Computed values

compound & symmetry & case & functional & remark & result & observed \\
\hline
Ruddlesden-Popper distrontium stannate & I4/mmm, no. 139 & +1% biaxial strain parallel to (100) & PBEsol & - & lattice parameter c 12.68 Å; density 5.678 g/cc; average nearest-neighbour interatomic distance 2.150 Å; d$_{min}$(Sn–first shell) 2.017 Å; distance from Sn to its farthest first-shell neighbor 2.072 Å; strain component in the direction normal to (100) -0.520 % & unstrained Sr2SnO4 (K2NiF4 type, I4/mmm): a = 4.052, c = 12.58 Å \\
sodium metaniobate (NaNbO$_3$) & Pna2$_1$, no. 33 & -1.5% biaxial strain parallel to (001) & LDA & doubtful & lattice parameter c 7.862 Å; average nearest-neighbour interatomic distance 1.947 Å; d$_{min}$(Nb–first shell) 1.827 Å; distance from Nb to its farthest first-shell neighbor 2.177 Å; strain component in the direction normal to (001) 1.256 % & - \\
CdSnF$_6$ & R$\bar{3}$, no. 148 & +3% biaxial strain parallel to (0001) & PBE & - & lattice parameter c 14.47 Å; density 4.061 g/cc; average nearest-neighbour interatomic distance 2.032 Å; d$_{min}$(Cd–first shell) 2.256 Å; distance from Cd to its farthest first-shell neighbor 2.256 Å; strain component in the direction normal to (0001) -1.914 % & unstrained CdSnF6 (R-3): a = 5.37, c = 14.47 Å (diffraction) \\
La$_2$FeAlO$_6$ & I4/m, no. 87 & +1.5% biaxial strain parallel to (110) & PBE & - & lattice parameter c 7.874 Å & - \\
PbMgO2 & P4/nmm & - & PBE & doubtful & lattice parameter c 11.94 Å & - \\
HfZrNbN$_3$ & P$\bar{3}$m1, no. 164 & uniaxially strained by +2% along [11$\bar{2}$0] & PBE & - & lattice parameter c 15.51 Å; density 9.665 g/cc; average nearest-neighbour interatomic distance 2.236 Å; d$_{min}$(Zr–first shell) 2.273 Å; distance from Zr to its farthest first-shell neighbor 2.317 Å; mean ε$_{trans}$ -0.637 % & - \\
CoCuAl2 & P4/mmm & - & PBEsol & - & lattice parameter c 5.956 Å; density 6.034 g/cc; average nearest-neighbour interatomic distance 2.482 Å & - \\
ordered Ge$_{0.4}$Si$_{0.6}$ & R3m, no. 160 & +3% biaxial strain parallel to (0001) & PBEsol & - & lattice parameter c 47.25 Å; density 3.453 g/cc; average nearest-neighbour interatomic distance 2.394 Å; d$_{min}$(Ge–first shell) 2.404 Å; distance from Ge to its farthest first-shell neighbor 2.462 Å; strain component in the direction normal to (0001) -1.152 % & - \\
ordered Ba$_{0.5}$Ca$_{0.5}$H$_2$ & Pmn2$_1$, no. 31 & - & PBEsol & doubtful & lattice parameter c 7.129 Å & - \\
Mg2AgSn2 & I41/amd & +2.25% biaxial strain in the (100) plane & PBEsol & - & lattice parameter c 21.43 Å; density 5.550 g/cc; average nearest-neighbour interatomic distance 2.818 Å; d$_{min}$(Ag–first shell) 2.759 Å; distance from Ag to its farthest first-shell neighbor 2.895 Å; strain component in the direction normal to (100) -2.280 % & - \\
ReBiO$_4$ & Cmcm, no. 63 & - & LDA & - & lattice parameter c 5.468 Å; density 9.731 g/cc & a = 3.839, b = 14.914, c = 5.534 Å (diffraction, on the paper's own axes) \\
ordered Ge$_{0.5}$Si$_{2.5}$N$_4$ & I$\bar{4}$, no. 82 & uniaxially strained by +1.5% along [110] & LDA & - & lattice parameter c 6.455 Å; density 3.934 g/cc; average nearest-neighbour interatomic distance 1.745 Å; d$_{min}$(Ge–first shell) 1.824 Å; distance from Ge to its farthest first-shell neighbor 1.829 Å; mean ε$_{trans}$ -0.386 % & - \\